Relaxed structures from a DFT study of interstitial Ti in MoSe2 (P63/mmc)

They can include metastable forms and reference structures, such as a clean host or a free molecule. Learned potentials proposed many of the starting structures, and made any amorphous part.

A periodic cell (Mo18Se36Ti, charge -1, net moment 1 μB), relaxed in HSE06:
55
Lattice="9.916 0 0 4.958 8.5875 0 0 0 13.0926" pbc="T T T"
Ti 4.957 8.586 0.035
Se 9.921 3.866 1.643
Se 8.305 6.666 1.644
Se 4.954 0.963 1.704
Se 3.305 3.818 1.703
Se 6.623 3.826 1.694
Se 11.532 6.664 1.653
Se 1.659 0.964 1.761
Se 8.262 0.954 1.774
Se 4.953 6.678 1.774
Mo 3.318 1.921 3.337
Mo 6.588 1.926 3.33
Mo 9.909 2.064 3.348
Mo 4.959 4.745 3.332
Mo 8.296 4.792 3.321
Mo 11.541 4.782 3.328
Mo 6.737 7.552 3.348
Mo 9.907 7.612 3.329
Mo 13.085 7.552 3.361
Se 1.63 0.944 4.94
Se 8.278 0.954 4.939
Se 4.963 6.694 4.94
Se 4.959 0.961 4.961
Se 3.303 3.821 4.963
Se 6.626 3.827 4.956
Se 9.917 3.873 5.012
Se 8.306 6.658 5.012
Se 11.517 6.655 5.021
Se 3.317 1.91 8.092
Se 6.571 1.92 8.088
Se 9.917 1.926 8.116
Se 4.953 4.716 8.082
Se 8.249 4.763 8.123
Se 11.569 4.775 8.119
Se 6.623 7.625 8.119
Se 9.921 7.623 8.121
Se 13.252 7.648 8.14
Mo 1.693 0.986 9.726
Mo 8.198 1.044 9.736
Mo 4.998 6.561 9.733
Mo 4.953 0.959 9.755
Mo 3.312 3.804 9.754
Mo 6.586 3.799 9.76
Mo 9.911 3.845 9.758
Mo 8.285 6.659 9.759
Mo 11.566 6.672 9.751
Se 9.924 1.931 11.346
Se 6.626 7.628 11.339
Se 13.238 7.635 11.322
Se 3.305 1.904 11.399
Se 6.573 1.913 11.419
Se 4.947 4.724 11.422
Se 8.248 4.761 11.4
Se 11.571 4.776 11.388
Se 9.925 7.623 11.388

A periodic cell (Mo18Se36Ti, charge -1, net moment 5 μB), relaxed in DD-RSH-CAM:
55
Lattice="9.916 0 0 4.958 8.5875 0 0 0 13.0926" pbc="T T T"
Ti 14.865 8.581 0.026
Se 9.919 3.865 1.647
Se 8.303 6.665 1.65
Se 4.956 0.965 1.7
Se 3.306 3.817 1.7
Se 6.62 3.826 1.699
Se 11.537 6.668 1.66
Se 1.654 0.959 1.766
Se 8.259 0.961 1.772
Se 4.955 6.672 1.773
Mo 3.324 1.922 3.338
Mo 6.587 1.923 3.335
Mo 4.954 4.744 3.337
Mo 8.294 4.79 3.324
Mo 11.543 4.777 3.328
Mo 9.906 7.619 3.329
Mo 9.906 2.058 3.351
Mo 6.728 7.551 3.354
Mo 13.104 7.565 3.358
Se 1.633 0.945 4.944
Se 8.276 0.957 4.947
Se 4.961 6.691 4.949
Se 4.958 0.961 4.967
Se 3.301 3.819 4.968
Se 6.624 3.828 4.96
Se 9.917 3.874 5.013
Se 8.309 6.658 5.013
Se 11.524 6.66 5.011
Se 3.318 1.911 8.092
Se 6.568 1.92 8.085
Se 9.92 1.923 8.112
Se 4.952 4.717 8.081
Se 8.25 4.761 8.122
Se 11.568 4.776 8.117
Se 6.624 7.623 8.112
Se 9.919 7.623 8.118
Se 13.247 7.646 8.136
Mo 1.697 0.979 9.724
Mo 8.199 1.046 9.731
Mo 5.001 6.567 9.727
Mo 4.954 0.957 9.755
Mo 3.311 3.808 9.755
Mo 6.586 3.8 9.759
Mo 9.914 3.843 9.755
Mo 8.283 6.661 9.757
Mo 11.559 6.671 9.752
Se 9.93 1.928 11.343
Se 6.628 7.63 11.341
Se 13.24 7.636 11.311
Se 3.304 1.904 11.398
Se 6.574 1.914 11.418
Se 4.949 4.728 11.42
Se 8.249 4.759 11.398
Se 11.569 4.776 11.391
Se 9.922 7.623 11.392
